crystal & symmetry & system & functional & computed lowest direct band-gap energy E$_{dir}$ [eV] & experiment \\
\hline
InGaN$_{2}$ & P3m1 & - & PBE0 & 1.953 & In0.5Ga0.5N (alloy, wurtzite, P63mc): band gap = 1.75 eV (film, 295 K, optical absorption) \\
CdCl2 & R-3m & +3% biaxial strain in the (0001) plane & PBE+D4 & 3.201 & unstrained CdCl2 (R-3m): band gap = 6.4 eV (single crystal, near-normal-incidence reflectance) \\